We ran r2SCAN+rVV10 on CsYI3 in P63/mmc and found that its atomic volume is 43.7 Å3/atom.
We ran PBE on cubic intermetallic BaPt in Fm3̄m and found that its atomic volume is 33.2 Å3/atom. In experiments on BaPt (P63/mmc), the volume is 30.01 Å³/atom (293 K, diffraction).
When rhombohedral GaO₃Sb in R3̄ is calculated with r2SCAN+D4, the formation energy from the elements is -1.76 eV per atom.
When trigonal As₃ClSe in P31m is calculated with HSE06, the theoretical energy gap is 1.33 eV.